Calculated properties

crystal	space group	system	theory	remark	result	observed
KNa₂Au₃P₂	R3̄m	As dopant on a P site (As_P), substituted fraction x = 1/16	DFT-HSE06	-	calculated largest gap near EF 0.968 eV; calculated gap between the highest occupied and lowest unoccupied levels 0.968 eV	-
Mg3CdSe4	P-43m	P substituting for Se, 1 in 16	optB88-vdW	-	calculated largest gap near EF 1.771 eV; calculated gap between the highest occupied and lowest unoccupied levels 0.000 eV	-
PbCl2-type calcium fluoride	-	Na dopant on a Ca site (Na_Ca), substituted fraction x = 1/8	optB88-vdW	-	calculated largest gap near EF 7.824 eV; calculated gap between the highest occupied and lowest unoccupied levels 0.000 eV	undoped CaF2 (fluorite, Fm-3m): band gap 12.0 eV
MgO2	Pa-3	Sc substituting for Mg, 1 in 16	DFT-HSE06	-	calculated largest gap near EF 4.658 eV; calculated gap between the highest occupied and lowest unoccupied levels 0.000 eV; M_tot per cell 1 μ_B; highest spin magnetic moment among all atomic sites 0.146 μ_B	MgO2 (Pa-3): optical gap 4.41 eV (nanostructure, UV-Vis absorption)
Ag₃SbS₂Se₂	C2	-	DFT-HSE06	doubtful	calculated largest gap near EF 0.905 eV	-
MgZnSeTe	R3m	neutral Se-on-Te antisite, 28-atom cell	DFT-HSE06	-	calculated largest gap near EF 1.607 eV; calculated gap between the highest occupied and lowest unoccupied levels 1.607 eV	-
Sb2S2Se	R-3m	P substituting for Se, 1 in 7	HSE06+D3(BJ)	-	calculated largest gap near EF 0.842 eV; calculated gap between the highest occupied and lowest unoccupied levels 0.000 eV	Sb2S2Se (alloy, Pnma): band gap 1.42 eV (film, optical transmission)
ordered AlAs₀.₆₂₅Sb₀.₃₇₅	P1	Te dopant on a Sb site (Te_Sb) (site 3 of 3), substituted fraction x = 1/6	WC	-	calculated largest gap near EF 1.081 eV; calculated gap between the highest occupied and lowest unoccupied levels 0.000 eV	-
Rb₅AgO₂Te	P4/mmm	neutral O vacancy defect (Vac_O), 36-atom supercell	DD-PBE0	doubtful	calculated largest gap near EF 2.093 eV	-
Si9C	I-4	-	DD-r2SCANH	-	calculated largest gap near EF 1.304 eV; calculated gap between the highest occupied and lowest unoccupied levels 1.304 eV	-
MgLa₂MnO₆	R3̄	-	DFT-r2SCAN	-	calculated largest gap near EF 2.886 eV; calculated gap between the highest occupied and lowest unoccupied levels 2.886 eV	-
ordered CdSe₀.₅Te₀.₅	Pm	-	TASK	-	calculated largest gap near EF 1.506 eV; calculated gap between the highest occupied and lowest unoccupied levels 1.506 eV	-
Ga₁₅CoN₁₆	Im3̄m	-	DFT-r2SCAN	-	calculated largest gap near EF 1.037 eV; calculated gap between the highest occupied and lowest unoccupied levels 1.037 eV	-
MgZrRhAl	F4̄3m	Cd dopant on an Al site (Cd_Al), substituted fraction x = 1/8	DFT-HSE06	-	calculated largest gap near EF 0.747 eV; calculated gap between the highest occupied and lowest unoccupied levels 0.000 eV	-
La3InO6	Cmc21	P substituting for O (site 4 of 4), 1 in 24	r2SCAN+D3(BJ)-ATM	doubtful	calculated largest gap near EF 1.210 eV	-
Cs₂BaCd₂Te₄	P1̄	Se dopant on a Te site (Se_Te) (3-fold site), substituted fraction x = 1/12	DFT-PBEsol	-	calculated largest gap near EF 1.326 eV; calculated gap between the highest occupied and lowest unoccupied levels 1.326 eV	-
Ca₅Ge₃O₁₁	P1̄	-	r2SCAN+D3(BJ)	-	calculated largest gap near EF 4.149 eV; calculated gap between the highest occupied and lowest unoccupied levels 4.149 eV	-
KTlSe2	I4/mcm	-	RS-DDH	-	calculated largest gap near EF 2.041 eV; calculated gap between the highest occupied and lowest unoccupied levels 2.041 eV	-
Cu2MnSiS4	Pmn21	neutral Mn vacancy, 32-atom cell	DFT-HSE06	-	calculated largest gap near EF 2.095 eV; calculated gap between the highest occupied and lowest unoccupied levels 0.000 eV; M_tot per cell 13 μ_B; highest spin magnetic moment among all atomic sites 4.448 μ_B	-
Ga₂AlN₃	P31m	neutral Ga vacancy defect (Vac_Ga) (site 2 of 2), 36-atom supercell	DFT-PBEsol	-	calculated largest gap near EF 1.984 eV; calculated gap between the highest occupied and lowest unoccupied levels 0.163 eV	Ga2AlN3 (alloy, P63mc): band gap 4.09 eV (film, photoluminescence peak)
Sn₃PtS₇Se	Cm	In dopant on a Sn site (In_Sn) (next to 6 S), substituted fraction x = 1/6	HSE12s	doubtful: the moment doesn't fit the electron count, so bands are partly filled on this k-mesh	calculated largest gap near EF 1.398 eV; calculated gap between the highest occupied and lowest unoccupied levels 0.000 eV; M_tot per cell 0.750 μ_B; highest spin magnetic moment among all atomic sites 0.195 μ_B	-
actinium(III) oxide	P3̄m1	neutral Ac vacancy defect (Vac_Ac), 30-atom supercell	DSH	-	calculated largest gap near EF 3.530 eV; calculated gap between the highest occupied and lowest unoccupied levels 1.059 eV; M_tot per cell 3 μ_B; highest spin magnetic moment among all atomic sites 0.864 μ_B	-
TlCr₅S₈	C2/m	neutral S vacancy defect (Vac_S) (site 1 of 4), 28-atom supercell	B3LYP	not the ground state; doubtful: the k-mesh, or the interpolation on it, may be too coarse	calculated largest gap near EF 0.632 eV; calculated gap between the highest occupied and lowest unoccupied levels 0.595 eV	-
In₂MnZnF₆	Fm3̄m	-	r2SCAN+rVV10	-	calculated largest gap near EF 2.380 eV; calculated gap between the highest occupied and lowest unoccupied levels 2.380 eV	-